Simulation summary

[DFT-r2SCAN] Au4AgIn (space group C2/m), +1.6% uniaxial strain along [001]: frequency of the lowest Γ-point optical mode (negative values denote imaginary frequencies) = 39.48 cm-1
[PET-OMAD-S (machine-learned potential)] monoclinic ordered Si0.5Sn0.5 (space group C2/c): maximum zone-centre vibrational frequency of the computational cell = 466.9 cm-1
[MS0] NbTiSiGe3 (space group C2): calculated E_gap = 0.00 eV
[DFT-HSE06] WNiCu2 (space group P4mm): volume per atom = 12.5 Å3/atom
[revTPSS] tetragonal RbKCaH4 (rubidium potassium calcium hydride) (space group I4mm) (remark: doubtful): electron effective mass m* = 0.84 m_e
[PET-OMAD-S+D3(BJ) (machine-learned potential)] hexagonal ordered GaTe0.5Se0.5 (space group P-6m2), uniaxial strain ∥ [11-20]: -2.4%: frequency of the lowest Γ-point optical mode (negative values denote imaginary frequencies) = 25.26 cm-1
[BEEF-vdW] LuWO4 (space group P2/c), at 5 GPa: volume per atom = 11.9 Å3/atom
[BLYP] VSe (space group P63/mmc), +2% uniaxial strain along [0001] (remark: not the ground state): frequency of the lowest Γ-point optical mode (negative values denote imaginary frequencies) = 120.2 cm-1
[DFT-r2SCAN] hexagonal Ti3AuN2 (titanium gold nitride) (space group P63/mmc): phonon contribution to the basal-plane electrical resistivity at 300 K = 40.39 μΩ cm, phonon-limited electrical resistivity ρ_c at 300 K = 47.41 μΩ cm, electron-phonon coupling strength λ = 0.703, average distance an electron travels between collisions at 300 K = 2.909 nm
[DFT (LDA)] rhombohedral graphite (C) (space group R-3m), +1.12% shear deformation between [1-100] and [11-20] (remark: without LO-TO splitting): top zone-centre optical mode = 1596 cm-1 [measured: unstrained C (diamond, Fd-3m): highest zone-centre phonon 1332 cm⁻¹ (single crystal, Raman)]
[DFT-r2SCAN] tetragonal MoCr7 intermetallic (space group I4/mmm), (001) biaxial strain, ε = -1%: electronic DOS in a window of about ±0.2 eV centered on the Fermi energy = 0.618 states/eV per atom, E_strained − E_unstrained = 4.348 meV atom⁻¹, mean biaxial stress (tension positive) = -5.918 GPa
[DFT-r2SCAN] cubic PdSn2 intermetallic (space group Fm-3m), uniaxial strain ∥ [001]: +1.5%: calculated E_gap = 0.00 eV [measured: unstrained PdSn2 (phase not stated): band gap 0 eV (a metal, no gap)]
[DFT-r2SCAN] hexagonal La2O3, (10-10) biaxial strain, ε = +1.6% (remark: without LO-TO splitting): top zone-centre optical mode = 439 cm-1 [measured: unstrained La2O3 (P-3m1): highest zone-centre phonon 408 cm⁻¹ (single crystal, Raman spectroscopy)]
[DFT-PBEsol] orthorhombic ordered Ge0.25Sn0.75O2 (space group Pmmm): volume per atom = 11.5 Å3/atom
[DFT-HSE06] D022 VPd3 (space group I4/mmm), +4.5% shear strain between [100] and [001] (remark: doubtful: the cell isn't fully relaxed): electronic DOS in a window of about ±0.2 eV centered on the Fermi energy = 0.448 states/eV per atom, near-E_F spin polarization = -2.99 %, largest local magnetic moment (spin contribution) = 1.993 Bohr magnetons, E_strained − E_unstrained = -34.30 meV atom⁻¹, stress in shear = 3.826 GPa
[DFT-r2SCAN] Be3ZnCd2S4Se2 (space group P1): avg. distance from Zn to its 4 NNs = 2.350 Å
[PET-MAD-S 1.6 (machine-learned potential)] rhombohedral In2PbBr6 (indium lead bromide) (space group R3): G_H = 3.45 GPa, aggregate Young's modulus Y (VRH) = 9.39 GPa, C11 = 15.12 GPa, C12 = 9.82 GPa, C13 = 8.20 GPa, C33 = 17.69 GPa
[DFT-HSE06] Sc2SbBi (space group P63/mmc), +1% biaxial strain in the (0001) plane: volume per atom = 26.6 Å3/atom
[DFT (LDA)] tetragonal TaAg2Cu3 intermetallic (space group P4mm): electronic DOS in a window of about ±0.2 eV centered on the Fermi energy = 0.493 states/eV per atom
[HISS] B20 CoSi (space group P213), +3% uniaxial strain along [111], other dimensions held: calculated E_gap = 0.00 eV
[DFT-r2SCAN] rhombohedral Sn2Si7C (space group R3m): lattice parameter along the a axis = 3.866 Å, length of lattice vector c = 47.79 Å, calculated density = 3.592 g/cm3, avg. NN distance r_NN = 2.273 Å, shortest Si nearest-neighbour distance = 1.899 Å, distance from Si to its farthest first-shell neighbor = 2.619 Å
[SCAN+rVV10] hexagonal Ca3Al4Sn2 intermetallic (space group P-62m): enthalpy of formation = -0.46 eV per atom
[DFT-r2SCAN] rhombohedral SrPtCuZn intermetallic (space group R3m), under uniaxial strain of +2.4% in the [1-100] direction, other dimensions fixed: avg. NN distance r_NN = 2.646 Å, shortest Sr nearest-neighbour distance = 2.940 Å, distance from Sr to its farthest first-shell neighbor = 3.767 Å
[r2SCAN+D3(BJ)] orthorhombic CuSiSO2 (space group Pmc21), under 2 GPa (remark: doubtful: the k-mesh, or the interpolation on it, may be too coarse): magnetic moment = 0.08 Bohr magnetons per atom